First-principles data

With rev-vdW-DF2, we obtain for the (1 0 0) face of hafnium oxide (HfO2) [P4_2/nmc, no. 137] (slab thickness = 8.9 Å) (remark: doubtful: it includes the strain energy of another functional's geometry) a surface energy γ of 2.0 J m⁻².
Calculations on a free-standing 2D crystal of lead tin oxide (PbSn2O3) [P2_1/m, no. 11] (1-layer) with DFT (LDA) yield an E_vac − E_VBM of 5.2 eV.
With DFT (LDA), we obtain for an intermetallic MgAl(0 0 1) slab [Fd-3m, no. 227] (slab thickness = 6.4 Å) (remark: doubtful: it includes the strain energy of another functional's geometry) a surface energy γ of 1.0 J m⁻².
Calculations on a neutral C antisite on the Si site (next to 1 C) in Si3C2 [R-3m, no. 166] (40-atom supercell) with DFT-PBE yield a maximum host-atom displacement of 0.360 angstrom.
With DFT (LDA), we obtain for a film with its surfaces parallel to the (11-20) planes of chromium boride (CrB2) (~7 Å thick, outermost Cr replaced by Mo) (remark: doubtful) an E_vac − EF of 5.4 eV.
With rev-vdW-DF2, we obtain for a free-standing 2D crystal of MoSSe [P-3m1, no. 164] (1-layer) (remark: doubtful) an electron affinity (EA) of 3.8 eV.
With DFT (r2SCAN), we obtain for the (110) surface of rock-salt CaSe [Fm-3m] (6.2 Å film) an electron affinity (EA) of 2.6 eV. Measurements on CaSe (Fm-3m) find an electron affinity of 2.32 eV (temperature dependence of conductivity and thermionic emission).
With DFT (LDA), we obtain for an intermetallic NbNi3(1 0 0) slab [Pmmn, no. 59] (slab thickness = 8.5 Å) (remark: doubtful: it includes the strain energy of another functional's geometry) a surface energy γ of 2.8 J m⁻².
Calculations on a neutral Ga antisite on the In site in indium gallium sulfide (InGaS2) [P-6m2, no. 187] (32-atom supercell) with DFT (LDA) yield a calculated occupied-unoccupied gap of 0.755 eV.
Calculations on N substituting for O (4-fold site) in hexagonal La2O3 [P-3m1] (1 in 18) with DFT-PBE yield a ΔE_sub of 5.7 eV.
Calculations on an intermetallic WAl5(10-10) slab [P6_322, no. 182] (slab thickness = 12.6 Å) with DFT-PBE yield a density of states within about 0.2 eV of the Fermi energy of 0.340 states/eV per atom.
Calculations on gallium aluminum nitride (Ga3AlN4) [Cm, no. 8] with mBJ yield a hole effective mass mh* harmonically averaged over directions of 0.735 mₑ.